Crystal & Space group & System & observed & Theory & Remark & Result \\
\hline
indium monobismuthide & P4/nmm & - & - & LDA (VWN) & - & density of states N(E) averaged over approximately E$_F$ ± 0.2 eV 0.276 states/eV per atom \\
La$_3$Ga$_2$ & I4/mmm & biaxially strained by +1.5% in the (001) plane & - & PBEsol & without LO-TO splitting & ω$_{max}$(Γ) 127 cm⁻¹ \\
TiAuIn$_2$ & P4/mmm & - & - & WC & - & density of states N(E) averaged over approximately E$_F$ ± 0.2 eV 0.551 states/eV per atom; average electron speed at the Fermi level 4.321 10⁵ m/s \\
chalcopyrite CuBSe$_2$ & I-42d & - & - & r2SCAN & without LO-TO splitting & ω$_{max}$(Γ) 579 cm⁻¹ \\
Pt$_4$SiGe$_3$ & Pmm2 & - & - & SevenNet-l3i5 (machine-learned potential) & doubtful: it relaxed to a cell whose proportions differ from the given one's by over 8% & mean atomic volume 20.9 A^3/atom \\
AuCuSi & F-43m & - & - & LDA & - & lowest optical phonon frequency at Γ (imaginary shown as negative) 131.9 cm⁻¹ \\
trirutile magnesium ditantalate & - & [110] axis strained uniaxially by -1.6% & MgTa2O6 (P42/mnm): optical gap 4.28 eV (at an unstated temperature, from the absorption edge in transmission, on a single crystal) & optB88-vdW & - & calculated energy band gap 3.00 eV \\
InGa$_3$SbAs$_3$ & Pm & - & - & r2SCAN & - & calculated energy band gap 0.26 eV \\
MgScCu$_2$Ag$_2$ & Imm2 & - & - & PBEsol & - & bulk modulus B 104 GPa \\
HfAlB$_4$ & P6/mmm & 1:1 superlattice & - & PBEsol & - & mean atomic volume 9.1 A^3/atom \\
ZrTiPd & P4/mmm & - & - & PBEsol & - & c$_{33}$ 161.0 GPa; c$_{44}$ 75.29 GPa; orientationally averaged unscreened plasma frequency 3.841 eV; intraband plasma energy for polarisation parallel to the basal plane 4.064 eV; intraband plasma energy for polarisation parallel to the c axis 3.349 eV; ⟨ρλ⟩ (orientational average) 13.52 10⁻¹⁶ Ω m² \\
MnPd5 & P-62m & +6.75% shear strain between [1-100] and [11-20] & - & PET-OMat-S (machine-learned potential) & not the ground state & strain energy E$_s$ 9.029 meV atom⁻¹; shear stress σ$_s$ 2.661 GPa \\
KNaRb$_2$Se$_2$ & P4mm & - & - & TASK & - & median energy of optical transitions 8.094 eV \\
V$_3$MoRu$_2$ & P4/mmm & - & - & PET-OMAD-S (machine-learned potential) & - & Voigt–Reuss–Hill shear modulus 91.38 GPa; Hill-averaged Young's modulus 243.3 GPa; c$_{11}$ 363.2 GPa; c$_{12}$ 185.7 GPa; c$_{13}$ 169.2 GPa; c$_{33}$ 387.6 GPa \\
FeNiCu2 & P4mm & - & - & r2SCAN+SOC & - & magnetic moment 0.86 μ_B/atom \\
IrCu$_2$Al$_3$ & P-3m1 & - & - & r2SCAN & - & 300 K lattice-scattering resistivity in the basal plane 9.947 μΩ cm; phonon-induced electrical resistivity in the c direction at 300 K 13.46 μΩ cm; λ 0.337; electron mean free path at 300 K 12.49 nm \\